Calculated properties

Within DFT-PBEsol, tetragonal GaAgS2 (remark: doubtful) is found to have an average ε_∞ of 7.514 and a directionally averaged long-wavelength refractive index of 2.741. Measurements on it find an electronic permittivity of 5.7 (optical reflectivity) and a refractive index of 2.32 (chalcopyrite). Within DFT-PBEsol, t-HfO2 is found to have an average ε_∞ of 5.134, a directionally averaged long-wavelength refractive index of 2.266 and an extraordinary minus ordinary refractive index of -0.105. When HfO2 (phase not stated) is measured, the electronic permittivity is 4 (from refractive index squared) and the refractive index is 1.95 (infrared). Within DFT-PBEsol, Rb2ClF in P4/mmm is found to have an average ε_∞ of 2.238, a directionally averaged long-wavelength refractive index of 1.496 and an extraordinary minus ordinary refractive index of -0.006. ordered KBr0.75Cl0.25 in Im-3m was studied in DFT-PBEsol, where its average ε_∞ equals 2.898, its directionally averaged long-wavelength refractive index equals 1.702 and its extraordinary minus ordinary refractive index equals 0.000. CdHgZn2S4 in Pm was studied in DFT-PBEsol (remark: doubtful), where its average ε_∞ equals 7.291. Within r2SCAN+D3(BJ), the potassium selenide K2Se3 in Cmc21 (remark: doubtful) is found to have an average ε_∞ of 5.752 and a directionally averaged long-wavelength refractive index of 2.398. Within DFT-PBE, WMoTe4 in P-6m2 (remark: doubtful) is found to have an average ε_∞ of 16.39. Within DFT-PBEsol, Al3GaPAs3 in Pm (remark: doubtful) is found to have an average ε_∞ of 10.04 and a directionally averaged long-wavelength refractive index of 3.168. ordered Si1.5Ge1.5N4 in R-3m was studied in DFT-PBEsol, where its average ε_∞ equals 6.062. Within DFT-r2SCAN, Bi2Se2S in Pnma is found to have an average ε_∞ of 12.59 and a directionally averaged long-wavelength refractive index of 3.548. Within DFT-PBE, the strontium zirconium titanium oxide Sr2ZrTiO6 in I4/m is found to have an average ε_∞ of 5.339, a directionally averaged long-wavelength refractive index of 2.311 and an extraordinary minus ordinary refractive index of 0.017. Within PBE+D3(BJ), CdI2-type MgCl2 is found to have an average ε_∞ of 2.877, a directionally averaged long-wavelength refractive index of 1.696 and an extraordinary minus ordinary refractive index of -0.075. Measurements on MgCl2 (hexagonal) find a refractive index of 1.59 (at 589 nm, lower of two listed values).